{"formula": "RhCu2Ga", "sg": "P4/mmm", "case": "uniaxial [110] strain of +1%", "xc": "OFR2", "theoretical E_gap [eV]": 0.00}
{"formula": "MgNiO2", "sg": "I41/amd", "case": "-1% biaxial strain in the (001) plane", "xc": "LDA", "remark": "not the ground state", "total magnetic moment per atom [Bohr magnetons per atom]": 0.24}
{"formula": "AuCuF6", "sg": "R-3", "case": "under +4.5% shear between [0001] and [11-20]", "xc": "LDA", "remark": "doubtful: it relaxed to a cell whose proportions differ from the given one's by over 8%", "strain-induced change in total energy [meV atom⁻¹]": 2.575, "shear stress σ_s [GPa]": 1.535}
{"formula": "B1 baria", "case": "+1% (001) biaxial strain", "xc": "PBEsol", "theoretical E_gap [eV]": 1.82, "experimental value": "unstrained BaO (rocksalt, Fm-3m): band gap 4.0 eV"}
{"formula": "Ta3Mo3Al2C4", "sg": "P3m1", "xc": "MS1", "remark": "doubtful: it includes the strain energy of another functional's geometry", "formation energy from the elements [eV/atom]": -0.15}
{"formula": "Rb2LiScCl6", "sg": "Fm-3m", "xc": "WC", "remark": "doubtful: it includes the strain energy of another functional's geometry", "formation energy from the elements [eV/atom]": -2.11}
{"formula": "Li2CaCl2Br2", "sg": "Cmmm", "xc": "LDA", "directionally averaged hole effective mass (harmonic mean) [m_e]": 0.887}
{"formula": "hexagonal trilithium phosphide", "sg": "P63/mmc", "xc": "r²SCAN", "V/N [Å³ per atom]": 14.5, "experimental value": "volume 14.63 Å³/atom (167 K, diffraction)"}